Calculated properties

Q: What does a learned potential, harmonic, on a structure that the potential relaxed and DFT didn't give for cubic Mg-Ga compound MgGa [Pm-3m, cubic]?
A: The lowest zone-center optical phonon frequency (MLIP, imaginary shown as negative) is 200 cm⁻¹, the MLIP highest zone-center phonon frequency without the non-analytical correction is 200 cm⁻¹, the lowest cell-doubling zone-boundary phonon frequency (MLIP, imaginary modes shown as negative) is -12 cm⁻¹, the MLIP minimum phonon frequency ω_min (negative if imaginary, otherwise 0) is -13 cm⁻¹ and the highest phonon frequency from a machine-learned interatomic potential is 238 cm⁻¹.

Task: estimate the r2SCAN result for cubic Sc-Ni-Ga compound ScNi4Ga [F-43m, cubic].
Answer: formation enthalpy -0.41 eV/atom

Q: What does r2SCAN, for the best-conducting or the mean polarisation give for orthorhombic scandium monogermanide [Cmcm, orthorhombic] (remark: above a zero of ε1 at 1.34 eV that is too damped to count)?
A: The E_pl of the lowest plasmon mode (best-conducting or average polarization) is 16.08 eV.

Task: estimate the PBE result for hexagonal Zr2BTe [P6_3/mmc, hexagonal].
Answer: spin polarization of the current (negative for minority spin) 0.0 %

Task: estimate the r2SCAN result for Ni2MnGa [I4/mmm].
Answer: mean atomic volume 12.0 Å³ per atom

Task: estimate the PBEsol with the coupling to phonons result for hexagonal Ti2MoGeC2 [P6_3/mmc, hexagonal].
Answer: electronic specific heat coefficient γ 9.71 mJ/(mol K²)

Task: estimate the r2SCAN result for PdGeS [P213].
Answer: low-frequency dielectric constant 34.2

Task: estimate the PBEsol, at 300 K with vibrations result for tetragonal ZrCuSiP [P4/nmm, tetragonal].
Answer: atomic volume at 300 K with phonon contributions (PBEsol) 14.97 Å³ per atom

Q: What does r2SCAN give for hexagonal (H3O)PbI3 [P6_3, hexagonal]?
A: The magnetic moment is 0.00 μB per atom.

Task: estimate the r2SCAN result for orthorhombic titanium nickel boride (TiNiB) [Cmcm, orthorhombic].
Answer: mean atomic volume 10.4 Å³ per atom

Task: estimate the r2SCAN+rVV10, for one domain at 0 K result for CaLaN2H [R3m].
Answer: unsigned longitudinal piezoelectric modulus d in the c direction 2.4 pC/N

Q: What does optB88-vdW give for triclinic Hg2SCN [P-1, triclinic]?
A: The magnetic moment is 0.00 μB per atom.

Q: What does r2SCAN+rVV10 give for hexagonal calcium chromium nitride (Ca3CrN3) [P6_3/m, hexagonal] (wavelength: 633, thickness: 10)?
A: The solar absorptance α_s (flat surface) is 73 %, the T_vis (10 nm film) is 48 % and the energy width of the hyperbolic regime is 0.00 eV.

Q: What does PBEsol give for hexagonal gold tin antimonide (AuSnSb) [P6_3/mmc, hexagonal]?
A: The density is 9.73 g/cm^3 and the Fermi-level density of states is 0.189 per eV per atom.

Task: estimate the r2SCAN result for rhombohedral thulium uranium oxide (Tm6UO12) [R-3, rhombohedral].
Answer: rigidity modulus 66 GPa and elastic modulus 175 GPa

Task: estimate the PBEsol result for monoclinic YTiO3Cl [C2/m, monoclinic].
Answer: mean atomic volume 14.6 Å³ per atom

Q: What does PBEsol give for cubic Pd-Hg compound PdHg2 [Fm-3m, cubic]?
A: The mean atomic volume is 21.4 Å³ per atom.

Q: What does rev-vdW-DF2 give for orthorhombic SnI2·2H2O [Fmm2, orthorhombic]?
A: The formation enthalpy is -0.80 eV/atom.

Q: What does r2SCAN+rVV10 give for triclinic LiUO2(BO3) [P1, triclinic]?
A: The mean atomic volume is 11.8 Å³ per atom.
As measured, LiUO2(BO3) (P21/c) has a volume of 12.58 Å³/atom (diffraction).

Q: What does r2SCAN give for rhombohedral potassium magnesium tantalum oxide (K2MgTa2O7) [R-3m, rhombohedral]?
A: The splitting between the top two valence bands at the VBM is 0.31 eV, the minimum energy separation to the next conduction band for states near the CBM is 1.38 eV and the minimum energy spacing between the highest and second-highest valence bands near the band edge is 0.14 eV.

Task: estimate the r2SCAN result for hexagonal calcium lanthanum germanide (Ca2La3Ge3) [P6_3/mcm, hexagonal].
Answer: mean atomic volume 29.4 Å³ per atom

Q: What does r2SCAN give for K2MgGeF6 [Fm-3m]?
A: The formation enthalpy is -2.98 eV/atom.

Task: estimate the r2SCAN result for rhombohedral lithium hexafluorobismuthate [R-3, rhombohedral].
Answer: low-frequency dielectric constant 5.8

Task: estimate the r2SCAN, averaged at 300 K result for Y(OH)2Br [P21/m].
Answer: ⟨m_h*⟩ 1.64 m0

Task: estimate the PBEsol result for monoclinic lithium cobalt rhodium oxide (Li2CoRhO4) [P2/m, monoclinic].
Answer: density 5.77 g/cm^3

Q: What does r2SCAN+rVV10 give for orthorhombic potassium silver selenide (KAg5Se) [Cmcm, orthorhombic]?
A: The magnetic moment is 0.00 μB per atom.

Task: estimate the r2SCAN result for cubic zirconium osmium hydride (ZrOsH6) [F-43m, cubic].
Answer: formation enthalpy -0.35 eV/atom

Task: estimate the r2SCAN+rVV10 result for monoclinic ordered In0.25Ga0.75Se [Pm, monoclinic].
Answer: lightest principal electron mass 0.15 m0, interband spacing to the next-higher band at the electron band edge 0.27 eV, hole DOS mass 0.71 m0, m_h* along the heaviest direction 1.66 m0, splitting between the top two valence bands at the VBM 1.26 eV and minimum energy separation to the next conduction band for states near the CBM 0.19 eV

Task: estimate the r2SCAN+rVV10 result for tetragonal CaSb3O4Br3 [I4mm, tetragonal].
Answer: formation enthalpy -1.59 eV/atom

Q: What does the Bethe-Salpeter equation (on r2SCAN's bands) give for beta-lithium aluminium hydride (gap: HSE06)?
A: The lowest singlet exciton binding energy from the Bethe–Salpeter equation is 0.567 eV, the energy of the first bright exciton relative to the lowest singlet exciton is 293 meV, the first bright exciton's total oscillator strength is 0.66 per nm³, the lowest bright exciton oscillator strength for optimally polarised light is 2.0 per nm³ and the exciton singlet–triplet splitting is 173.3 meV.

Q: What does PBEsol give for hexagonal Pt-Cu compound PtCu [P-6m2, hexagonal]?
A: The bulk resistivity at room temperature is 4.3 μΩ-cm.

Task: estimate the r2SCAN result for ZrCuSi2 [P4/nmm].
Answer: bulk resistivity at room temperature 22.8 μΩ-cm